[rigid-ion Morse (force field)] scandium sesquioxide (#148): mean atomic volume = 12.4 Å3/atom; vs experiment: Sc2O3 (Ia-3): volume = 11.92 Å³/atom (diffraction)
[PET-OMat-S+D3(BJ) (machine-learned potential)] B1 barium monotelluride: bulk modulus K = 31 GPa; vs experiment: bulk modulus = 30.5 GPa (rock-salt)
[GLLB-SC] CdZn5S6 (P3m1), at 1 GPa: calculated E_gap = 3.01 eV
[PBE] mercury(I) tungstate (#139): mean atomic volume = 15.7 Å3/atom
[r²SCAN] CuPt-ordered GaInAs2: mean atomic volume = 25.6 Å3/atom
[PET-OMat-S (machine-learned potential)] L12 Fe3Ga (Pm-3m), -1.5% uniaxial strain along [001]: mean atomic volume = 12.2 Å3/atom; vs experiment: unstrained Fe3Ga (Pm-3m): volume = 12.67 Å³/atom (diffraction)
[PBEsol] Co1 Ni1 Pt6 Si8 (#8), ε_biax = +2% in the (001) plane: mean atomic volume = 14.4 Å3/atom
[PBEsol] CdCl2, sheet, -1% biaxial strain in its plane: electron affinity = 3.87 eV
[MACE-MPA-0 (machine-learned potential)] Cu7 O4 Tl1 (#12): frequency of the lowest Γ-point optical mode (negative values denote imaginary frequencies) = 32.51 cm⁻¹
[PBE] S1 Se1 Sn3 Te1 (#8): formation energy from the elements = -0.34 eV/atom
[SevenNet-0 (machine-learned potential)] Nb1 O2 Se2 Ta1, 2D sheet: formation energy from the elements = -1.55 eV/atom
[LDA] Pt3Ni3Al2 (Pmmm), +2.4% biaxial strain in the (001) plane: DOS within ~0.2 eV of E_F = 0.902 states/eV per atom, spin polarisation of the electronic states near the Fermi level = -28.63 %, largest local spin magnetic moment μ_spin = 0.328 μ_B